| compound | space group | system | experiment | theory | remark | result |
|---|---|---|---|---|---|---|
| Eu2Zn7Al | P-4m2 | - | - | PBEsol | doubtful | N(E) within ~0.2 eV of E_F 1.168 states/eV per atom; spin polarisation near the Fermi level 55.08 % |
| Si3Al2C2N3 | R3m | at 16 GPa | - | r2SCAN+rVV10 | - | N(E) within ~0.2 eV of E_F 0.107 states/eV per atom |
| ScRuZn5 | P4/mmm | - | - | PBEsol | - | N(E) within ~0.2 eV of E_F 0.599 states/eV per atom |
| Ti6NiAl | Pm-3 | +1% biaxial strain in the (001) plane | - | HSE06 | - | N(E) within ~0.2 eV of E_F 0.757 states/eV per atom; energy relative to the unstrained structure 2.089 meV atom⁻¹; average in-plane stress (tensile positive) 2.136 GPa |
| TaTiW2 | Fm-3m | - | - | r2SCAN | - | N(E) within ~0.2 eV of E_F 1.135 states/eV per atom; mean carrier speed at the Fermi energy 5.539 10⁵ m/s; G_H 61.64 GPa; Young's modulus (Voigt–Reuss–Hill average) 169.6 GPa; single-crystal elastic constant C11 308.2 GPa; single-crystal elastic constant C12 186.2 GPa |
| MgY3Sn2 | P4/mmm | on the lattice of MgY3Ga2 | - | PBEsol | - | N(E) within ~0.2 eV of E_F 0.520 states/eV per atom; single-crystal elastic constant C11 83.88 GPa; single-crystal elastic constant C12 90.86 GPa; single-crystal elastic constant C13 79.53 GPa; single-crystal elastic constant C33 107.6 GPa; single-crystal elastic constant C44 38.84 GPa |
| ordered LaAs0.8Sb0.2 | R-3m | - | - | MS0 | - | N(E) within ~0.2 eV of E_F 0.097 states/eV per atom |
| Rh5Ge | C2/m | at 9 GPa | - | rSCAN | - | N(E) within ~0.2 eV of E_F 1.069 states/eV per atom |
| Hf4CrN4 | I4/m | on the lattice of Hf4TiN4 | - | r2SCAN | - | N(E) within ~0.2 eV of E_F 0.326 states/eV per atom; spin polarisation near the Fermi level 6.09 %; max. atomic spin moment m_s 2.350 μ_B |
| Mo2ReS4Se2 | Cm | at 4 GPa | - | r2SCAN+D3(BJ) | - | N(E) within ~0.2 eV of E_F 0.524 states/eV per atom |
| HfTiVSe6 | Cm | - | - | rev-vdW-DF2 | - | N(E) within ~0.2 eV of E_F 0.534 states/eV per atom; spin polarisation near the Fermi level 65.05 %; max. atomic spin moment m_s 1.101 μ_B |
| MnFe2Si3 | Cmmm | - | - | vdW-DF2 | - | N(E) within ~0.2 eV of E_F 0.540 states/eV per atom; spin polarisation near the Fermi level -54.39 %; max. atomic spin moment m_s 1.533 μ_B |
| FeNiF6 | R-3 | - | - | PBEsol | doubtful: the cells may be in different spin or electronic states, so their differences needn't come from the stated change | N(E) within ~0.2 eV of E_F 0.233 states/eV per atom; spin polarisation near the Fermi level 70.65 % |
| ZrNbSi2Sb2 | P4mm | on the lattice of ZrNbSi2As2 | - | WC | - | N(E) within ~0.2 eV of E_F 0.238 states/eV per atom |
| Ce3Ni2B2N3 | I4/mmm | - | - | SOGGA11 | - | N(E) within ~0.2 eV of E_F 1.076 states/eV per atom |
| Mn3Al | P4/mmm | - | - | LDA | - | N(E) within ~0.2 eV of E_F 1.113 states/eV per atom; mean carrier speed at the Fermi energy 2.039 10⁵ m/s |
| TaPd6Al | P4/mmm | +2% uniaxial strain along [001] | - | WC | - | N(E) within ~0.2 eV of E_F 0.127 states/eV per atom |
| In2Au2Sn3 | I4/mmm | - | - | PBEsol | - | N(E) within ~0.2 eV of E_F 0.405 states/eV per atom |
| CuAlGaTe4 | P222 | - | - | r2SCAN | - | N(E) within ~0.2 eV of E_F 0.499 states/eV per atom |
| MnS2 | P63mc | -3.6% biaxial strain in the (0001) plane | unstrained MnS2 (pyrite, Pa-3): ordered moment 5 μB (for Mn) | optB88-vdW | - | N(E) within ~0.2 eV of E_F 0.462 states/eV per atom; spin polarisation near the Fermi level -18.66 %; max. atomic spin moment m_s 2.613 μ_B |
| gamma′-TaCo3 | - | +2.25% shear strain between [001] and [110] | - | PBEsol | - | N(E) within ~0.2 eV of E_F 0.996 states/eV per atom; mean carrier speed at the Fermi energy 2.518 10⁵ m/s; energy relative to the unstrained structure 3.474 meV atom⁻¹; σ_shear 4.264 GPa |
| TiW2Al5 | P4/mmm | - | - | PBEsol | - | N(E) within ~0.2 eV of E_F 0.612 states/eV per atom |
| La3Zn4Si2 | P-62m | on the lattice of Sc3Zn4Si2 | - | PBEsol | - | N(E) within ~0.2 eV of E_F 0.484 states/eV per atom; G_H 58.70 GPa; Young's modulus (Voigt–Reuss–Hill average) 158.9 GPa; single-crystal elastic constant C11 208.1 GPa; single-crystal elastic constant C12 139.2 GPa; single-crystal elastic constant C13 174.2 GPa |
| Co2Ag2Ir3 | Cm | - | - | r2SCAN | - | N(E) within ~0.2 eV of E_F 0.768 states/eV per atom; spin polarisation near the Fermi level -38.00 %; max. atomic spin moment m_s 2.130 μ_B |
| CrB-type WB | - | +2.4% biaxial strain in the (001) plane | - | r2SCAN+SOC | - | N(E) within ~0.2 eV of E_F 0.411 states/eV per atom; mean carrier speed at the Fermi energy 6.420 10⁵ m/s; energy relative to the unstrained structure 20.94 meV atom⁻¹; average in-plane stress (tensile positive) 12.97 GPa |
| CaYPt2Ga | Imm2 | - | - | LDA | - | N(E) within ~0.2 eV of E_F 0.657 states/eV per atom |
| Zr2Ta3NbN2 | P4mm | +1.6% biaxial strain in the (001) plane, other dimensions held | - | r2SCAN+SOC | - | N(E) within ~0.2 eV of E_F 0.623 states/eV per atom; energy relative to the unstrained structure 10.84 meV atom⁻¹; average in-plane stress (tensile positive) 6.720 GPa |
| ordered PuAs0.75P0.25 | Pm-3m | +0.5% biaxial strain in the (001) plane | - | optB86b-vdW+SOC | - | N(E) within ~0.2 eV of E_F 3.192 states/eV per atom; max. atomic spin moment m_s 4.467 μ_B; maximum absolute site-resolved orbital moment m_orb 2.928 μ_B |
| NpAl3 | Pm-3m | +4.5% uniaxial strain along [110], other dimensions held | NpAl3 (Pm-3m): ordered moment 1.3 μB (for Np, roughly, at a low temperature, by neutron diffraction and Mössbauer spectroscopy, on a polycrystal) | PBEsol | not the ground state | N(E) within ~0.2 eV of E_F 1.975 states/eV per atom; mean carrier speed at the Fermi energy 1.222 10⁵ m/s; spin polarisation near the Fermi level 72.09 %; max. atomic spin moment m_s 3.368 μ_B; energy relative to the unstrained structure 18.95 meV atom⁻¹; uniaxial stress σ (positive in tension) 6.538 GPa |
| 3R-Ta2CS2 | R-3m | - | - | HISS | - | N(E) within ~0.2 eV of E_F 0.219 states/eV per atom |
| TaNi6Cd | P4/mmm | - | - | r2SCAN | - | N(E) within ~0.2 eV of E_F 0.819 states/eV per atom |
| Ta2Ru4CoNi | P4/mmm | - | - | AM05 | - | N(E) within ~0.2 eV of E_F 1.045 states/eV per atom |